[PBE] CdZnW2O8 (P2, #3), +0.8% biaxial strain in the (100) plane: electron effective mass = 1.68 m_e
[PBEsol] Ta6AlSiC4 (P-6m2, #187): formation energy = -0.62 eV/atom
[PET-OMat-S (machine-learned potential)] IrPt3Ge4 (Pm) (remark: without LO-TO splitting): highest zone-center phonon = 248 cm-1
[PET-MAD-S 1.6 (machine-learned potential)] Si2GeSn (P-4m2, #115), -1% biaxial strain in the (110) plane: energy relative to the unstrained cell = 1.501 meV/atom, mean in-plane stress, positive in tension = -1.026 GPa
[WC] Ruddlesden-Popper Sr2SnO4 (I4/mmm, #139), +2% biaxial strain in the (001) plane: volume = 15.5 Å³/atom
[HSE03] CrCl3, 2D slab: calculated smallest direct gap = 3.816 eV, largest spin moment on one atom = 2.982 μB
[r2SCAN] CoMgCr4O8 (F-43m) (remark: not the ground state): volume = 10.4 Å³/atom
[MACE-MPA-0 (machine-learned potential)] Ca4ZnO5 (I4/mmm, #139): elastic constant C44 = 76.84 GPa, Poisson's ratio (Hill average) = 0.230, longitudinal speed of sound in a polycrystal = 7.413 km/s, transverse speed of sound in a polycrystal = 4.388 km/s, elastic Debye temperature = 609.3 K
[PBEsol] Ca2F3Cl (R3m): bulk modulus = 51 GPa
[PBE] AuSn8Sb (C222, #21), +1.5% biaxial strain in the (100) plane: longest distance from Sn to its first shell of neighbours = 3.410 Å, strain normal to the (100) plane = -1.647 %
[PET-OMat-S (machine-learned potential)] Y3Sc2GaN6 (P3m1, #156): formation energy = -1.49 eV/atom
[r2SCAN] dyscrasite (Ag3Sb) (Pmm2, #25), -2% uniaxial strain along [001]: longest distance from Ag to its first shell of neighbours = 3.332 Å, mean transverse strain = 0.843 %
[r2SCAN] Mg2TiSiO6 (Cm, #8) (remark: doubtful): hole mass (harmonic mean over directions) = 3.832 m_e
[PBE] ScPb2TaO6 (Pmm2, #25) (remark: without LO-TO splitting): highest zone-center phonon = 721 cm-1 [experiment: ScPb2TaO6 (Fm-3m): highest zone-centre phonon = 830 cm⁻¹ (Raman scattering)]
[SevenNet-0 (machine-learned potential)] Cs2AuGaCl6 (Fm-3m): formation energy = -1.31 eV/atom
[PET-OMAD-S (machine-learned potential)] kesterite Cu2ZnSnSe4 (I-4), -1.5% uniaxial strain along [001]: volume = 22.6 Å³/atom [experiment: unstrained Cu2ZnSnSe4 (I-42m): volume = 22.93 Å³/atom (diffraction)]
[PBE] In (R-3m, #166): density = 6.924 g/cm³, mean distance to the nearest neighbour = 3.219 Å, lattice constant a = 3.595 Å, lattice constant c = 7.381 Å, shortest distance from In to another atom = 3.219 Å [experiment: In (I4/mmm): density = 7.36 g/cm³ (273 K)]
[MACE-MPA-0 (machine-learned potential)] NaCl-type NbC, on the lattice of NbN: bulk modulus = 391 GPa [experiment: unstrained NbC (NaCl type, Fm-3m): bulk modulus = 311 GPa]
[PW91] Fe2CoPtNi4 (Pmmm, #47): density of states within about 0.2 eV of the Fermi level = 0.617 states/eV per atom, spin polarisation near the Fermi level = -45.22 %, largest spin moment on one atom = 2.847 μB
[PBEsol] NbTaAl6 (Cmmm): formation energy = -0.38 eV/atom
[PBE+D3] CuI (P3m1), -2% biaxial strain in the (0001) plane: calculated band gap = 1.73 eV [experiment: unstrained CuI (F-43m): band gap = 2.95 eV]
[LDA] Cd4HgTe5 (Imm2), +0.5% uniaxial strain along [100]: electron effective mass = 0.03 m_e
[PBE] NaO3 (I4/mcm, #140): volume = 12.8 Å³/atom [experiment: NaO3 (Imm2): volume = 13.33 Å³/atom (diffraction)]
[SevenNet-0 (machine-learned potential)] Sr4P2O (I4/mmm, #139), on the lattice of Sr4As2O: bulk modulus = 39 GPa